CdO$_3$Sr$_2$ (space group Immm), on the lattice of Ca2CdO3; MN12-SX; calculated band-gap energy: 3.89 eV
Au$_2$InSScSe$_3$ (space group P1); HSE12s; calculated smallest valence-to-conduction band gap at the same k-point: 1.973 eV
MoNb$_2$Pt (space group Fm$\bar{3}$m); WC; electronic density of states near the Fermi level (within about 0.2 eV): 1.250 states/eV per atom; average band velocity magnitude at E$_F$: 3.395 10⁵ m/s
AlNi$_2$Pd (space group P4/mmm), at 2.5 GPa; WC; total magnetic moment per atom: 0.16 μB per atom
Ba$_3$Mg$_2$Zn (space group P4/mmm); r2SCAN+D4; electronic density of states near the Fermi level (within about 0.2 eV): 0.834 states/eV per atom
AlLaO$_8$Ta$_2$ (space group Cmmm); PBEsol; m$_h$* (harmonic average over directions): 2.777 m_0
ClLuMoO$_4$ (space group P$\bar{1}$), +1% biaxial strain in the (001) plane; r2SCAN+SOC; calculated band-gap energy: 3.12 eV
Al$_3$InP$_4$ (space group Amm2); MACE-MPA-0 (machine-learned potential); volume: 22.1 A^3/atom
CuBiW2O8 (space group P1), +0.5% biaxial strain in the (001) plane; r2SCAN; volume: 13.4 A^3/atom [experiment: unstrained CuBiW2O8 (P1): volume 13.12 Å³/atom (diffraction)]
B$_4$CaMo (space group P6/mmm); r2SCAN; electronic density of states near the Fermi level (within about 0.2 eV): 0.201 states/eV per atom; orientationally averaged unscreened plasma frequency: 4.611 eV; ω$_p$ (basal plane): 5.348 eV; intraband plasma energy for polarisation parallel to the c axis: 2.566 eV; (ρλ)_avg over directions: 15.31 10⁻¹⁶ Ω m²; ρλ figure of merit for basal-plane transport: 11.64 10⁻¹⁶ Ω m²
GaMgPt$_2$ (space group P4/mmm), on the lattice of Pt2AgGa; r2SCAN; resistivity ρ at 300 K: 5.8 uOhm cm
BiCsSTe (space group R3m); vdW-DF3-opt2; calculated smallest valence-to-conduction band gap at the same k-point: 1.347 eV
MgMoRu$_2$ (space group P4/mmm); PBEsol+SOC; electronic density of states near the Fermi level (within about 0.2 eV): 0.523 states/eV per atom; average band velocity magnitude at E$_F$: 3.741 10⁵ m/s
Hf$_3$O$_8$Ti (space group C2/m), on the lattice of Hf3ZrO8; HSE06; mean NN distance: 2.047 angstrom; mean distance between the titanium site and the 6 closest atoms: 2.017 angstrom
BiLiTe$_2$ (space group R$\bar{3}$m); PBEsol (remark: doubtful); ε$_∞$ (isotropic average): 17.45; direction-averaged n(0): 4.178
CeCuOS (space group P4/nmm); PBEsol; electronic density of states near the Fermi level (within about 0.2 eV): 1.542 states/eV per atom; spin polarisation of the electronic states near the Fermi level: 95.00 %; highest spin magnetic moment among all atomic sites: 0.776 μB
IrMoPtW (space group Pmmm); MS2; electronic density of states near the Fermi level (within about 0.2 eV): 0.570 states/eV per atom; average band velocity magnitude at E$_F$: 5.020 10⁵ m/s
NbTaTi (space group P3m1); PBEsol; a-axis lattice constant: 4.592 angstrom; unit-cell edge length c: 2.827 angstrom; density: 10.35 g cm⁻³; mean NN distance: 2.780 angstrom
AgAu$_4$Ba$_2$Sb$_3$ (space group P$\bar{4}$m2); r2SCAN+SOC; ΔE$_f$: -0.65 eV per atom
Ge$_4$HfLu (space group Pm); mBEEF; volume: 18.3 A^3/atom
AuC$_2$Cs (space group P4$_2$/mmc); r2SCAN+SOC; calculated band-gap energy: 1.85 eV
cubic Mn3Ga (space group Fm-3m); HSE06 (remark: doubtful); minimum optical phonon frequency ω$_{min}$ at the Γ point (imaginary modes negative): 141.7 1/cm
BeBr$_3$IZn (space group P1); SevenNet-l3i5+D3(BJ) (machine-learned potential); Hill-averaged shear modulus G$_H$: 5.29 GPa; aggregate Young's modulus Y (VRH): 13.75 GPa; maximum zone-centre phonon frequency ω$_{max}$ of the modelled cell: 485.7 1/cm; ΔE$_{mix}$ vs. I222 BeZnI$_4$ and I222 BeZnBr$_4$: 3.517 meV per atom; Poisson's ratio ν$_H$ in the Hill approximation: 0.301
Ni$_2$PdPt (space group P4/mmm); PBEsol (remark: without LO-TO splitting); highest Γ-point phonon frequency: 254 1/cm